First-principles data

Task: estimate the PET-OMAD-S (machine-learned potential) result for anti-Th3P4-type La4Sb3 (-2.4% uniaxial strain parallel to [111]).
Answer: energy relative to the unstrained cell 2.595 meV/atom and uniaxial stress, positive in tension -1.042 GPa

Q: What does GGA-PBEsol give for NbZrN2 (space group P-6m2)?
A: The density of states within about 0.2 eV of the Fermi level is 0.377 states/eV per atom.

Q: What does GGA-PBE give for TiZr2Al (space group R-3m)?
A: The formation energy is -0.17 eV/atom.

Task: estimate the r²SCAN result for ordered Mg0.5Hg0.5S (space group R3m) ((0001) in-plane biaxial strain of -1.5%).
Answer: energy relative to the unstrained cell 3.504 meV/atom and mean in-plane stress, positive in tension -1.518 GPa

Q: What does GLLB-SC give for HfZrTi2S8 (space group Pm) (-3.6% biaxial strain in the (001) plane)?
A: The calculated band gap is 0.88 eV.

Q: What does PBE+D3(BJ) give for Cu2InGaTe4 (space group I-4)?
A: The formation energy is -0.20 eV/atom.

Task: estimate the MACE-MPA-0 (machine-learned potential) result for WNiAl2 (space group Fm-3m).
Answer: bulk modulus 185 GPa

Q: What does DFT-LDA give for BaPbZr2O6 (space group Cm)?
A: The calculated band gap is 3.33 eV.

Q: What does GGA-PBEsol give for TiNbSi4 (space group F222) (-1.6% uniaxial strain parallel to [100])?
A: The longest distance from Si to its first shell of neighbours is 3.238 Å and the mean transverse strain is 0.248 %.

Q: What does r²SCAN give for Y3Si6N11 (space group P4bm) (under 1.5 GPa) (remark: doubtful)?
A: The electron effective mass is 1.96 m_e.

Task: estimate the GGA-PBEsol result for Ta5MoC6 (space group C2/m) (strained +3.6% in shear between [010] and [001]).
Answer: density of states within about 0.4 eV of the Fermi level 0.346 states/eV per atom, energy relative to the unstrained cell 9.826 meV/atom and shear stress 8.031 GPa

Q: What does PET-OMat-S+D3(BJ) (machine-learned potential) give for ZnTe (space group F-43m) (remark: without LO-TO splitting)?
A: The highest zone-center phonon is 179 cm-1.
When it is measured, the highest zone-centre phonon is 177 cm⁻¹ (zinc blende, single crystal, 300 K, off-resonance Raman).

Q: What does TPSS give for BaMoS4 (space group I41/a) (-1% uniaxial strain parallel to [001])?
A: The electron effective mass is 1.22 m_e.

Q: What does PBE+U give for CsRbV2F10 (space group Pmc21)?
A: The largest spin moment on one atom is 0.990 μB.

Q: What does GGA-PBE give for Pb2ZrTiO6 (space group P4mm)?
A: The calculated smallest direct gap is 2.904 eV.

Task: estimate the GGA-PBEsol result for RhCo4Ni (space group P3m1) (+1.5% uniaxial strain along [1-100]).
Answer: lattice constant a 2.542 Å, lattice constant c 12.09 Å, density 9.857 g/cm³, mean distance to the nearest neighbour 2.445 Å, shortest distance from Rh to its first shell of neighbours 2.504 Å and longest distance from Rh to its first shell of neighbours 2.593 Å